Calculated properties

Iron-site copper in FePtNi6 (Fm-3m, cubic) (1 of 4 replaced) was studied in LDA (VWN), where its density of states within about 0.4 eV of the Fermi energy equals 1.219 states/eV per atom, its spin polarisation in the vicinity of the Fermi level equals -49.52 %, its net magnetic moment of the simulation cell (spin only) equals 24.62 μB and its maximum local spin moment equals 2.920 μB. Within DFT (PBEsol), the (001) surface of WAl12 (Im-3, cubic) (t_film = 7.5 Å) is found to have a density of states within about 0.2 eV of the Fermi energy of 0.398 states/eV per atom. Within r2SCAN+D3(BJ), oxygen-site fluorine (site 3 of 3) in β-gallia (1 of 18 replaced) is found to have a substitutional energy of 1.21 eV. Silicon-site cobalt (site 3 of 11) in GeSi11 (P3m1, trigonal) (1 of 33 replaced) was studied in DFT (r2SCAN) (remark: doubtful: the moment doesn't fit the electron count, so bands are partly filled on this k-mesh), where its net magnetic moment of the simulation cell (spin only) equals 1.241 μB and its maximum local spin moment equals 0.724 μB. Within MACE-MPA-0 (machine-learned potential), neutral carbon at an interstitial site in Na2Au (I4/mcm, tetragonal) (Na-rich environment, 24 atoms per supercell) is found to have a ΔEf of 3.26 eV. Within hybrid DFT (HSE06), Ge2Sb2Se3S2 (Cm) (remark: doubtful: the gap is so narrow that the bands may be crossed or inverted) is found to have a calculated electronic band gap of 0.14 eV. Within DFT (PBEsol), tungsten-site tantalum in WPt2 (Immm, orthorhombic) (1 of 9 replaced) is found to have a density of states within about 0.4 eV of the Fermi energy of 0.500 states/eV per atom. In the lab, BN (hexagonal (layered), P63/mmc) shows a smallest direct gap of 6.42 eV (film, 300 K, photocurrent excitation spectroscopy). A nanosheet of r-boron nitride (R3m, rhombohedral) (thickness of 2 layers) was studied in DFT (r2SCAN), where its calculated direct band gap equals 5.180 eV. Within MACE-MPA-0 (machine-learned potential), HfSnGe4Si2O16 (Cm, monoclinic) is found to have an E_f of -2.21 eV per atom. BaCaMg2Zn2 (Amm2) was studied in DFT (PBE), where its average volume per atom equals 26.6 Å^3/atom. cubic SrSnO3 (Pm-3m) was studied in DFT-LDA, where its longitudinal acoustic velocity (polycrystalline average) equals 6.904 km/s, its polycrystalline transverse sound velocity equals 3.932 km/s and its Debye temperature (elastic) equals 551.2 K. Within DFT-LDA, a neutral vacancy on the niobium sublattice in NbSe2 (niobium(IV) selenide) (P6_3/mmc, hexagonal) (24-atom simulation cell) is found to have a density of states within about 0.4 eV of the Fermi energy of 0.596 states/eV per atom. A neutral vacancy on the oxygen sublattice (site 2 of 6) in HfZr3O8 (Pmm2, orthorhombic) (supercell size: 24 atoms, reference: pure elements) was studied in DFT (PBE), where its ΔEf equals 5.90 eV. Within HSE06@PBE, BeAgGaS3 (P-1, triclinic) is found to have a calculated electronic band gap of 3.12 eV. Within DFT (PBEsol), CoNi3B2 (Fmm2) is found to have a density of states within about 0.2 eV of the Fermi energy of 0.730 states/eV per atom, a spin polarisation in the vicinity of the Fermi level of -15.83 % and a maximum local spin moment of 0.671 μB. Within DFT (PBE), the (100) surface of HgGeSe2 (Pmn2_1, orthorhombic) (t_film = 5.9 Å) is found to have a VBM depth below vacuum of 5.22 eV.